Calculated properties

The (010) surface plane of orthorhombic cobalt monoboride (CoB) in Cmcm, No. 63 (film thickness 10.7 Å) was studied in PBEsol, where its average DOS within approximately ±0.2 eV of the Fermi level equals 0.527 states/eV per atom.

monoclinic HfPtS2Te2 in Pm, No. 6 was studied in PBE+D3(BJ), where its average DOS within approximately ±0.2 eV of the Fermi level equals 0.189 states/eV per atom.

the (001) FeB-type YNi surface (film thickness 13.5 Å) was studied in PBEsol (remark: doubtful: the k-mesh, or the interpolation on it, may be too coarse), where its average DOS within approximately ±0.2 eV of the Fermi level equals 0.686 states/eV per atom.

Within PBE+D3(BJ), 2H-lanthanum(II) bromide is found to have an average DOS within approximately ±0.2 eV of the Fermi level of 1.463 states/eV per atom.

the (11-20) hexagonal NbVN2 surface in P-6m2, No. 187 (film thickness 8.6 Å) was studied in PBE, where its average DOS within approximately ±0.2 eV of the Fermi level equals 0.657 states/eV per atom.

Within PBEsol, NiPt in R-3m is found to have an average DOS within approximately ±0.2 eV of the Fermi level of 1.473 states/eV per atom, an avg. Fermi velocity vF of 3.345 10⁵ m/s, a spin polarization near the Fermi level of -63.97 % and a maximum spin magnetic moment on a single atom of 0.775 μ_B. Experimentally, Ni0.5Pt0.5 (alloy, Fm-3m) has an ordered moment of 0.28 μB (for Ni, magnetic diffuse neutron scattering).

epsilon-hafnium(II) hydride in I4/mmm, No. 139 was studied in PBEsol, where its average DOS within approximately ±0.2 eV of the Fermi level equals 0.169 states/eV per atom.

Within PBE, cubic indium metal (In) in Im-3m, No. 229 is found to have an average DOS within approximately ±0.2 eV of the Fermi level of 0.467 states/eV per atom and an avg. Fermi velocity vF of 15.08 10⁵ m/s.

The (10-10) surface plane of hexagonal iron palladium (FePd) in P6_3/mmc, No. 194 (film thickness 7.0 Å) was studied in r2SCAN+rVV10, where its average DOS within approximately ±0.2 eV of the Fermi level equals 0.740 states/eV per atom, its spin polarization near the Fermi level equals -64.98 % and its maximum spin magnetic moment on a single atom equals 3.192 μ_B.

A 2D slab of 2H-tantalum disulphide (number of layers: 5) was studied in PBE+D3(BJ), where its average DOS within approximately ±0.2 eV of the Fermi level equals 0.749 states/eV per atom.

the (0001) CrSi2-type tantalum digermanide surface (film thickness 4.5 Å) was studied in PBEsol, where its average DOS within approximately ±0.2 eV of the Fermi level equals 0.603 states/eV per atom.

Within PBE, a 2D slab of monoclinic TaMoO4 in Pm, No. 6 (number of layers: 2) is found to have an average DOS within approximately ±0.2 eV of the Fermi level of 0.312 states/eV per atom.